Calculated properties

Task: estimate the r2SCAN meta-GGA result for InGaAl2N4 [R3m] (-1.2% biaxial strain in the (0001) plane).
Answer: lattice constant a 3.179 Å, c-axis length 32.04 Å, density 5.233 g cm⁻³, average nearest-neighbor distance 1.918 Å, smallest first-neighbour distance of gallium 1.914 Å and distance from gallium to the furthest atom in its first coordination sphere 1.956 Å

Task: estimate the r2SCAN meta-GGA result for Ba2CuNiGe6 [Amm2] (at 2 GPa).
Answer: lattice constant a 6.331 Å, b-axis length 6.343 Å, c-axis length 10.06 Å, density 6.843 g cm⁻³, average nearest-neighbor distance 2.615 Å and smallest first-neighbour distance of germanium 2.400 Å

Task: estimate the r2SCAN meta-GGA result for monoclinic Cu2SiS3 [Cc] (+2.4% uniaxial strain along [001]).
Answer: lattice constant a 6.317 Å, b-axis length 11.01 Å, c-axis length 6.440 Å, density 3.954 g cm⁻³, average nearest-neighbor distance 2.181 Å and smallest first-neighbour distance of sulfur 2.100 Å
In the lab, Cu2SiS3 (low-temperature form, Cc) shows a = 5.29, c = 10.156 Å (298 K, on the paper's own axes). In the lab, unstrained Cu2SiS3 (low-temperature, Cc) shows a density of 3.63 g/cm³.

Q: What does HSE06 hybrid DFT give for Cs2RbTlCl4 [I4/mmm] (+2% uniaxial strain along [001])?
A: The lattice constant a is 6.813 Å, the c-axis length is 13.93 Å, the density is 3.582 g cm⁻³, the average nearest-neighbor distance is 3.396 Å, the smallest first-neighbour distance of thallium is 3.377 Å and the distance from thallium to the furthest atom in its first coordination sphere is 3.406 Å.

Task: estimate the r2SCAN meta-GGA result for CaBi [P6₃/mmc, No. 194] (-0.8% biaxial strain parallel to (0001)).
Answer: lattice constant a 4.857 Å, c-axis length 6.720 Å, density 6.026 g cm⁻³, average nearest-neighbor distance 3.269 Å, smallest first-neighbour distance of calcium 3.269 Å and distance from calcium to the furthest atom in its first coordination sphere 3.269 Å

Q: What does GGA-PBEsol give for TaAs₂ (tantalum diarsenide) [P6₄22, No. 181]?
A: The lattice constant a is 4.832 Å, the c-axis length is 7.292 Å, the density is 11.18 g cm⁻³ and the average nearest-neighbor distance is 2.770 Å.
Experiment gives TaAs2 (NbAs2 type, C2/m) a density of 10.34 g/cm³ (X-ray density, X-ray diffraction).

Task: estimate the r2SCAN meta-GGA result for AlN (aluminum nitride) [P4₂/mnm, No. 136] (-3% [110] uniaxial strain).
Answer: lattice constant a 5.212 Å, c-axis length 3.125 Å, density 3.208 g cm⁻³, average nearest-neighbor distance 1.855 Å, smallest first-neighbour distance of nitrogen 1.846 Å and distance from nitrogen to the furthest atom in its first coordination sphere 1.901 Å
As measured, unstrained AlN (2H, P63mc) has a density of 3.26 g/cm³.

Q: What does HSE06+D3 give for SbSeCl [P3m1, No. 156]?
A: The lattice constant a is 3.976 Å, the c-axis length is 6.254 Å, the density is 4.580 g cm⁻³, the average nearest-neighbor distance is 2.791 Å and the mean Cl–neighbor distance (3 nearest neighbors) is 2.859 Å.

Task: estimate the r2SCAN meta-GGA result for Sc₃GaO [Pm3̄m, No. 221].
Answer: lattice constant a 4.337 Å, density 4.492 g cm⁻³, average nearest-neighbor distance 2.348 Å and mean Sc–neighbor distance (2 nearest neighbors) 2.168 Å

Task: estimate the HSE06 hybrid DFT result for SnO (tin monoxide) [P2₁3, No. 198].
Answer: lattice constant a 5.263 Å, density 6.137 g cm⁻³, average nearest-neighbor distance 2.140 Å and mean Sn–neighbor distance (3 nearest neighbors) 2.140 Å
When SnO (cubic or tetragonal) is measured, the density is 6.446 g/cm³.

Task: estimate the r2SCAN meta-GGA result for CaIrO3-type magnesium metagermanate (+1.5% [010] uniaxial strain).
Answer: lattice constant a 2.807 Å, b-axis length 9.482 Å, c-axis length 6.907 Å, density 5.236 g cm⁻³, average nearest-neighbor distance 1.932 Å and smallest first-neighbour distance of oxygen 1.898 Å
As measured, unstrained MgGeO3 (ilmenite, R-3) has a density of 4.97 g/cm³.

Task: estimate the r2SCAN meta-GGA result for GeTe₂ (germanium ditelluride) [Pbcn, No. 60].
Answer: lattice constant a 6.076 Å, b-axis length 7.728 Å, c-axis length 7.947 Å, density 5.835 g cm⁻³, average nearest-neighbor distance 2.848 Å and smallest first-neighbour distance of germanium 2.915 Å

Q: What does r2SCAN meta-GGA give for Co3Ni [Pm-3m] (at 6 GPa)?
A: The lattice constant a is 3.468 Å, the density is 9.374 g cm⁻³, the average nearest-neighbor distance is 2.452 Å, the smallest first-neighbour distance of cobalt is 2.452 Å, the distance from cobalt to the furthest atom in its first coordination sphere is 2.452 Å and the change in cell volume is -2.517 %.

Q: What does r2SCAN meta-GGA give for BaSiP₂O₈ [C2/m, No. 12] (at a pressure of 3 GPa)?
A: The lattice constant a is 7.760 Å, the b-axis length is 4.963 Å, the c-axis length is 7.548 Å, the density is 4.079 g cm⁻³, the average nearest-neighbor distance is 1.644 Å and the smallest first-neighbour distance of barium is 2.734 Å.

Q: What does r2SCAN+D3(BJ) give for AlTe (aluminum monotelluride) [R3m, No. 160] (at a pressure of 4 GPa)?
A: The lattice constant a is 3.975 Å, the c-axis length is 24.48 Å, the density is 4.599 g cm⁻³, the average nearest-neighbor distance is 2.566 Å, the smallest first-neighbour distance of aluminum is 2.507 Å and the distance from aluminum to the furthest atom in its first coordination sphere is 2.627 Å.

Q: What does r2SCAN meta-GGA give for chalcopyrite zinc germanium nitride (-1% biaxial strain parallel to (001))?
A: The lattice constant a is 4.512 Å, the c-axis length is 8.851 Å, the density is 6.121 g cm⁻³, the average nearest-neighbor distance is 1.903 Å, the smallest first-neighbour distance of nitrogen is 1.862 Å and the distance from nitrogen to the furthest atom in its first coordination sphere is 2.027 Å.

Q: What does r2SCAN meta-GGA give for CdPtSn₂O₆ [Cmmm, No. 65] (at a pressure of 6 GPa)?
A: The lattice constant a is 7.428 Å, the b-axis length is 10.24 Å, the c-axis length is 3.207 Å, the density is 8.721 g cm⁻³, the average nearest-neighbor distance is 2.048 Å and the smallest first-neighbour distance of tin is 2.053 Å.

Task: estimate the r2SCAN meta-GGA result for La₃GaIn₂ [P4/mmm, No. 123].
Answer: lattice constant a 3.869 Å, c-axis length 11.85 Å, density 6.701 g cm⁻³, average nearest-neighbor distance 3.351 Å and mean Ga–neighbor distance (8 nearest neighbors) 3.290 Å

Q: What does r2SCAN meta-GGA give for rock-salt lanthanum phosphide [Fm3̄m, No. 225]?
A: The lattice constant a is 6.066 Å, the density is 5.055 g cm⁻³, the average nearest-neighbor distance is 3.033 Å and the mean La–neighbor distance (6 nearest neighbors) is 3.033 Å.
Experimentally, it has a = 6.025 Å (NaCl type) and a density of 5.22 g/cm³.

Q: What does GGA-PBEsol give for rock-salt thallium chloride [Fm3̄m, No. 225]?
A: The lattice constant a is 6.327 Å, the density is 6.289 g cm⁻³ and the average nearest-neighbor distance is 3.164 Å.
Experiment gives it a density of 6.37 g/cm³ (NaCl structure). Experiment gives TlCl (Fm-3m) a = 6.3 Å (film).

Q: What does r2SCAN meta-GGA give for WInO₄ [P2₁/c, No. 14] (-1.2% [100] uniaxial strain)?
A: The lattice constant a is 5.645 Å, the b-axis length is 4.793 Å, the c-axis length is 5.681 Å, the density is 8.353 g cm⁻³, the average nearest-neighbor distance is 1.968 Å and the smallest first-neighbour distance of oxygen is 1.919 Å.

Task: estimate the HSE06 hybrid DFT result for Mg3Hg2Se5 [I-4m2].
Answer: lattice constant a 4.286 Å, c-axis length 30.03 Å, density 5.231 g cm⁻³ and average nearest-neighbor distance 2.607 Å

Q: What does r2SCAN+D3(BJ) give for ZrSn₂S₄Se₂ [P3m1, No. 156] (at a pressure of 3 GPa)?
A: The lattice constant a is 3.669 Å, the c-axis length is 17.07 Å, the density is 5.132 g cm⁻³, the average nearest-neighbor distance is 2.581 Å, the smallest first-neighbour distance of zirconium is 2.539 Å and the distance from zirconium to the furthest atom in its first coordination sphere is 2.672 Å.

Q: What does r2SCAN meta-GGA give for anatase hafnium oxide (-2% [001] uniaxial strain)?
A: The lattice constant a is 4.003 Å, the c-axis length is 10.27 Å, the density is 8.501 g cm⁻³, the average nearest-neighbor distance is 2.054 Å, the smallest first-neighbour distance of hafnium is 2.054 Å and the distance from hafnium to the furthest atom in its first coordination sphere is 2.103 Å.
Experiment gives unstrained HfO2 (tetragonal, P42/nmc) a density of 10 g/cm³ (high-temperature form).